Simulation summary

[PET-MAD-S 1.6 (machine-learned potential)] rhombohedral KO3RbSn2 (#166): mean atomic volume = 22.6 Å³/atom
[DFT (PBE)] tetragonal ordered Hf0.25Zr0.75O2 (#111), (110) biaxial strain, ε = -2%: me* = 0.87 m_0
[PET-OMat-S (machine-learned potential)] monoclinic ordered TiVSi1.5Ge0.5 (#6), -2% uniaxial strain parallel to [010]: mean atomic volume = 14.3 Å³/atom
[PET-OMat-S (machine-learned potential)] tetragonal CuGaSi (#131): mean atomic volume = 16.2 Å³/atom
[DFT (PBE)] fcc iridium: bulk elastic modulus = 349 GPa; vs measured: bulk modulus = 360 GPa (fcc, powder, 298 K, XRD compression EoS fit)
[DFT (PBE)] tetragonal O4TaTi (#115) (remark: doubtful): ΔEf = -2.69 eV/atom
[DFT (PBEsol)] monoclinic FeNa4O3 (#9), alternating spin-up and spin-down (001) planes: max. atomic spin moment ms = 3.304 μ_B, relative energy vs. the run started from ferromagnetic order = -8.82 meV per Fe atom
[DFT (PBEsol)] rhombohedral CoMgO2 (#166): ΔEf = -1.72 eV/atom
[r2SCAN meta-GGA] trigonal HfN3TiZr (#156), (0001) biaxial strain, ε = +2.4%: mean atomic volume = 11.4 Å³/atom
[PET-OMAD-S (machine-learned potential)] SbScSeTe2, freestanding sheet, ε_biax = +2.4% in plane: energy relative to the unstrained structure = 7.022 meV atom⁻¹, average in-plane stress σ2D (+ tensile, − compressive) = 1.573 N/m
[DFT (PBEsol)] Si7C (P-43m), +3.6% shear strain between [110] and [001]: calculated energy gap = 0.00 eV
[DFT (PBEsol)] HfTi3Si4 (Pm), +1% biaxial strain in the (001) plane: DOS within ~0.2 eV of EF = 0.293 states/eV per atom, energy relative to the unstrained structure = 2.516 meV atom⁻¹, average in-plane stress (σxx + σyy)/2 (tensile > 0) = 2.843 GPa
[DFT (PBEsol)] triclinic CuMnO2 (#2), at 2.5 GPa: hole effective mass (harmonic mean over directions) = 1.516 m_0, max. atomic spin moment ms = 3.445 μ_B; vs measured: CuMnO2 (triclinic, magnetically ordered, P-1) at ambient pressure: ordered moment = 3.05 μB (powder, for Mn, earlier neutron diffraction)
[DFT-LDA] rhombohedral AgH2Li (#166): mean atomic volume = 8.8 Å³/atom
[DFT (PBEsol)] Nd2CoO4 (Fmmm) (remark: not the ground state): mean atomic volume = 12.1 Å³/atom
[r2SCAN meta-GGA] GeSi3C6 (R3m), at 8 GPa: DOS within ~0.2 eV of EF = 0.202 states/eV per atom
[EAM (force field)] rhombohedral CuTi (#166) (remark: doubtful: it relaxed to a cell whose proportions differ from the given one's by over 8%): GH = 29.02 GPa, Hill Young's modulus EH = 78.63 GPa, elastic constant C11 = 159.9 GPa, elastic constant C12 = 71.03 GPa, elastic constant C13 = 51.76 GPa, elastic constant C33 = 147.4 GPa; vs measured: CuTi (amorphous): Young's modulus = 98.6 GPa (metallic glass)
[GFN1-xTB (tight binding)] monoclinic ordered WS0.75Se1.25 (#8): calculated lowest direct bandgap = 1.644 eV
[DFT (PBEsol)] In2GaAlO6 (P-6m2), +2% biaxial strain in the (11-20) plane: out-of-plane strain normal to (11-20) = -1.848 %
[GFN1-xTB (tight binding)] Ga4PAs2Sb (Cm): min. optical phonon freq. at Γ (imag. as negative) = 33.18 cm⁻¹
[rev-vdW-DF2] WMoO6 (P21/m), -0.75% biaxial strain in the (001) plane: mean atomic volume = 12.7 Å³/atom
[MACE-MPA-0 (machine-learned potential)] orthorhombic Al6Mo2Nb (#21): min. optical phonon freq. at Γ (imag. as negative) = -56.99 cm⁻¹
[DFT (PBE)] orthorhombic Ga2S2Se (#44), (100) biaxial strain, ε = +1.2%: mean atomic volume = 24.5 Å³/atom
[MS2] tin disulfide, freestanding sheet: calculated lowest direct bandgap = 2.307 eV